At the WC level, YScBN3 (Imm2) shows a calculated Eg (direct) of 0.761 eV. In experiments on unstrained SrTiO3 (Pm-3m), the smallest direct gap is 3.85 eV (spectroscopic ellipsometry at room temperature). According to GW (G₀W₀@PBE), cubic SrTiO3 (Pm-3m) (-1% uniaxial strain along [110]) has a calculated Eg (direct) of 3.632 eV. At the HSE06@PBE level, ordered W0.25Mo0.75O2 (Pmm2) shows a calculated Eg (direct) of 2.151 eV. According to GGA-PBE, Rb3Ge3Br2ClI6 (Cm) ((001)-plane biaxial strain: +0.75%) has a calculated Eg (direct) of 0.361 eV. At the GW (G₀W₀@PBE) level, Al2GaP3 (Cc) shows a calculated Eg (direct) of 2.583 eV. According to GW (G₀W₀@PBE), BaPbTi2O6 (Pmm2) ((010)-plane biaxial strain: +1.6%) has a calculated Eg (direct) of 3.928 eV. Experiment gives CuGaSSe (I-42d) an optical gap of 1.92 eV (absorption). At the rSCAN level, CuGaSSe (Pmm2) shows a calculated Eg (direct) of 0.515 eV. According to SCAN, GeAsO3 (Fm-3m) (lattice fixed to that of PbAsO3) has a calculated Eg (direct) of 1.074 eV. According to PBE0, ordered AlSb0.25As0.75 (P-43m) has a calculated Eg (direct) of 2.148 eV. In the lab, GaN (zinc blende, F-43m) at ambient pressure shows a band gap of 3.28 eV (direct). According to LDA, zinc-blende gallium(III) nitride (F-43m) (under 1.5 GPa) has a calculated Eg (direct) of 1.992 eV. According to HSE06@PBE, ordered NaTa0.5Nb0.5O3 (R-3) has a calculated Eg (direct) of 4.229 eV. According to MS2, KBiSn2O6 (P4/mmm) has a calculated Eg (direct) of 3.087 eV. At the HSE level, ordered Sn0.25Ge0.75Se0.75Te0.25 (Pm) shows a calculated Eg (direct) of 1.030 eV. According to r²SCAN, AlLuO3 (P3m1) has a calculated Eg (direct) of 3.415 eV. According to HSE06@PBE, ordered InSe0.5S0.5 (R3m) ((0001)-plane biaxial strain: -0.75%) has a calculated Eg (direct) of 1.128 eV. According to PBE+rVV10L, MgInS2I (P2/m) has a calculated Eg (direct) of 1.382 eV. In experiments on SiO2 (P42/mnm), the optical gap is 8.75 eV (single crystal, 290 K, optical absorption threshold). According to HSE, SiO2 (Fd-3m) has a calculated Eg (direct) of 7.098 eV. Experimentally, ZrO2 (monoclinic, P21/c) has a smallest direct gap of 5.3 eV (electron energy loss spectroscopy). At the PBEsol0 level, ZrO2 (zirconium dioxide) (Pbcn) shows a calculated Eg (direct) of 6.592 eV. At the SCAN level, HfSiO4 (hafnium orthosilicate) (Ima2) shows a calculated Eg (direct) of 5.043 eV. At the PW91 level, thortveitite-type zinc diphosphate shows a calculated Eg (direct) of 4.230 eV. According to HSE03, GeTi3O8 (C2/m) has a calculated Eg (direct) of 2.684 eV. According to GGA-PBE, TlReS4 (I4_1/amd) (under 3 GPa) has a calculated Eg (direct) of 0.793 eV. At the LDA level, LaAgO2 (R-3m) shows a calculated Eg (direct) of 2.929 eV. At the B3LYP level, ordered Sc0.5Al0.5N (P4/mmm) (uniaxial strain ε = -2% along [100]) shows a calculated Eg (direct) of 2.158 eV.